First-principles data

Pd2In3Bi (Fmm2, no. 42); PET-OMat-S (machine-learned potential); volume: 22.2 Å³/atom
VS (Pnma); PBEsol+DMFT; largest lasting moment of a d shell in the paramagnet: 0.461 μB; largest instantaneous moment of a d shell: 1.905 μB; mass enhancement of the quasiparticles: 1.547
FeCo (R-3m), on the lattice of FePt; DFT (PBEsol); mean distance to the nearest neighbour: 2.661 Å; mean distance from the Co site to its 12 nearest neighbours: 2.674 Å
Ta5WCr4 (P4/mmm, no. 123); r2SCAN+rVV10; formation energy: 0.07 eV/atom
Nb3W2Mo3 (Immm, no. 71), +1% (001) biaxial strain; HSE06 hybrid DFT; calculated band gap: 0.00 eV
BaAuO2 (Cmmm, no. 65); GAM; formation energy: -1.14 eV/atom
keatite (SiO2) (P4_32_12, no. 96), uniaxial strain ∥ [001]: +0.75%; HSE06 hybrid DFT; calculated smallest direct gap: 7.490 eV [measured: unstrained SiO2 (P42/mnm): optical gap = 8.75 eV (single crystal, 290 K, optical absorption threshold)]
ordered In0.375Ga0.625P0.875Sb0.125 (Pm, no. 6); LAK (remark: doubtful: the gap is so narrow that the bands may be inverted); hole mass (harmonic mean over directions): 0.250 m_e
CoPd2PtS6 (R-3, no. 148), at the lattice parameters of CoPd2PtSe6; r2SCAN meta-GGA; mean distance to the nearest neighbour: 2.418 Å; mean distance from the S site to its 4 nearest neighbours: 2.475 Å
Ga6NP3As2 (Pm, no. 6); MACE-MPA-0+D3(BJ) (machine-learned potential); bulk modulus: 83 GPa
YAgAl (Imm2, no. 44); HSE12s; density of states within about 0.2 eV of the Fermi level: 0.395 states/eV per atom
C16H28CuN2O2 (C2/c, no. 15), -1.5% (100) biaxial strain; vdW-DF-cx; largest spin moment on one atom: 0.496 μB
WSn2PtTe8 (P3m1, no. 156); rev-vdW-DF2; density: 7.985 g/cm³; mean distance to the nearest neighbour: 2.865 Å; lattice constant a: 4.003 Å; lattice constant c: 24.54 Å; mean distance from the W site to its 6 nearest neighbours: 2.805 Å
Ti2SnN (P6_3/mmc, no. 194), -1% (0001) biaxial strain; PBEsol+DMFT; largest lasting moment of a d shell in the paramagnet: 0.150 μB; largest instantaneous moment of a d shell: 1.576 μB; mass enhancement of the quasiparticles: 1.226
ordered Ga0.125Al0.875P0.25As0.75 (Pm, no. 6), -1% (100) biaxial strain; HSE06 hybrid DFT; volume: 21.9 Å³/atom
ordered GaSe0.75S0.25 (P6_3mc, no. 186), uniaxial strain ∥ [1-100]: -2.4%; MACE-MPA-0+D3(BJ) (machine-learned potential); volume: 23.8 Å³/atom